First-principles data

rVV10 gives half-Heusler TiCoSb (+1.2% biaxial strain parallel to (001)) a volume of 17.6 Å³ per atom.

r²SCAN predicts that Li (space group Im-3m) has a volume of 21.1 Å³ per atom. Measurements on Li (Im-3m) find a volume of 21.61 Å³/atom (293 K, diffraction).

LDA gives BV2 (space group P-3m1, #164) a volume of 10.8 Å³ per atom.

r²SCAN gives VNb2CN2 (space group P-6m2, #187) a volume of 10.3 Å³ per atom.